First-principles data

ordered Ba$_{2}$ZnSb$_{0.5}$As$_{0.5}$Bi (Cm)
functional: PET-OMAD-S (machine-learned potential)
min. optical phonon freq. at Γ (imag. as negative): 36.74 1/cm

Ti2Se3 (R-3c), +0.5% biaxial strain in the (0001) plane
functional: GFN1-xTB (tight binding)
average volume per atom: 20.2 Å³ per atom

SrZn$_{2}$TeO$_{6}$ (R$\bar{3}$)
functional: MACE-MPA-0+D3(BJ) (machine-learned potential)
average volume per atom: 14.0 Å³ per atom

Ca$_{2}$MnI$_{6}$ (P$\bar{3}$1m)
functional: rVV10
elastic stiffness c44: 5.88 GPa
largest local magnetic moment (spin contribution): 4.539 Bohr magnetons
VRH Poisson's ratio: 0.289

BeCd$_{2}$Te$_{3}$ (Cmc2$_{1}$)
functional: PET-OMat-S+D3(BJ) (machine-learned potential)
enthalpy of formation: -0.33 eV/atom

TiSi$_{3}$C$_{4}$ (P3m1), ε_[1$\bar{1}$00] = +0.8%, uniaxial
functional: r2SCAN meta-GGA
avg. transverse strain ε$_{T}$: -0.138 %

ScIn$_{2}$Al (P4/mmm)
functional: vdW-DF2
remark: doubtful
⟨v$_{F}$⟩: 5.581 10⁵ m/s

ScPt$_{2}$Ga (P6$_{3}$/mmc)
functional: DFT (PBEsol)
enthalpy of formation: -1.03 eV/atom

SrPb$_{4}$Se$_{4}$S (Immm)
functional: r2SCAN meta-GGA
volumetric mass density: 7.187 g/cm^3
mean distance to the closest neighbouring atom: 3.062 angstrom
a-axis length: 4.359 angstrom
b lattice parameter: 6.151 angstrom
c: 21.79 angstrom
mean nearest-neighbour (NN) distance of selenium for a coordination number of 6: 3.089 angstrom

ordered InP$_{0.2}$As$_{0.8}$ (I$\bar{4}$)
functional: DFT (PBEsol)
enthalpy of formation: -0.20 eV/atom

AuCuInGaTe$_{4}$ (I$\bar{4}$)
functional: HSE06 hybrid DFT
average volume per atom: 30.2 Å³ per atom

CaFe$_{2}$Al$_{3}$ (P4/mmm)
functional: HSE06 hybrid DFT
elastic stiffness c13: 42.41 GPa
elastic stiffness c33: 133.3 GPa
elastic stiffness c44: 48.44 GPa
largest local magnetic moment (spin contribution): 2.771 Bohr magnetons
VRH Poisson's ratio: 0.240
longitudinal acoustic velocity (polycrystalline average): 5.971 km s⁻¹

La4Se3O4 (Amm2), -1.6% biaxial strain in the (010) plane
functional: HSE06 hybrid DFT
calculated VBM–CBM gap: 1.91 eV
observed: unstrained La4Se3O4 (Amm2): band gap = 1.89 eV (diffuse reflectance)

SrMgCdSn2 (F222)
functional: DFT (PBEsol)
average volume per atom: 27.4 Å³ per atom

TiSnS$_{4}$ (P$\bar{3}$m1), biaxial ε$_{∥}$ = +0.75%, (0001) plane
functional: r²SCAN+D3(BJ)
strain energy: 1.196 meV per atom
mean in-plane stress σ$_{∥}$ (positive = tensile): 1.240 GPa

PNO (Cc)
functional: rev-vdW-DF2
remark: without LO-TO splitting
highest-frequency Γ mode without LO–TO splitting: 1234 1/cm

Hf$_{2}$N$_{2}$O (I4/mmm)
functional: PBEsol+U
average volume per atom: 17.0 Å³ per atom

ordered Sc$_{0.5}$Al$_{0.5}$N (P3m1), biaxial ε$_{∥}$ = -0.8%, (0001) plane
functional: r2SCAN meta-GGA
remark: without LO-TO splitting
highest-frequency Γ mode without LO–TO splitting: 781 1/cm

ZrSc3Ag4Ga4 (C2/m)
functional: PET-OMat-S (machine-learned potential)
enthalpy of formation: -0.40 eV/atom

KCaScF6 (P-6)
functional: DFT (PBEsol)
compression modulus: 86 GPa

CsRbInBr$_{5}$ (Pmmm)
functional: SCAN
remark: doubtful
directionally averaged hole effective mass (harmonic mean): 1.299 m₀

SrAl2P2 (P63/mmc)
functional: r²SCAN0
calculated smallest valence-to-conduction band gap at the same k-point: 2.847 eV

rhombohedral KNbO3 (R3m), -0.5% biaxial strain in the (10-10) plane
functional: r2SCAN meta-GGA
strain energy: 0.234 meV per atom
mean in-plane stress σ$_{∥}$ (positive = tensile): -0.609 GPa

HfTaNi$_{4}$Si$_{4}$ (Cmmm)
functional: r2SCAN meta-GGA
density of states N(E) averaged over approximately E$_{F}$ ± 0.2 eV: 0.519 states/eV per atom

TiAg$_{2}$In (F$\bar{4}$3m)
functional: r2SCAN meta-GGA
volumetric mass density: 8.700 g/cm^3
mean distance to the closest neighbouring atom: 2.863 angstrom
a-axis length: 6.611 angstrom
mean bond length between the Ti site and its 8 nearest neighbours: 2.863 angstrom

HfAg$_{2}$In (F$\bar{4}$3m)
functional: DFT (PBEsol)
average volume per atom: 18.7 Å³ per atom

CuSn$_{3}$O$_{4}$ (Pmm2)
functional: optB88-vdW
remark: doubtful: it includes the strain energy of another functional's geometry
enthalpy of formation: -1.28 eV/atom

Ir2Si (P-62m)
functional: DFT-LDA
min. optical phonon freq. at Γ (imag. as negative): -54.88 1/cm

LiAlS$_{2}$ (I$\bar{4}$2d)
functional: DFT (PBEsol)
compression modulus: 48 GPa

CuAgHgSiSeTe3 (P1), on the lattice of NaAgHgSiSeTe3
functional: HSEsol
calculated VBM–CBM gap: 0.94 eV

NbW4 (I4/mmm)
functional: r2SCAN meta-GGA
a-axis length: 3.187 angstrom
c: 16.01 angstrom
volumetric mass density: 16.91 g/cm^3
mean distance to the closest neighbouring atom: 2.747 angstrom

RuPdAlGa (Pmmm)
functional: DFT (PBEsol)
average volume per atom: 13.6 Å³ per atom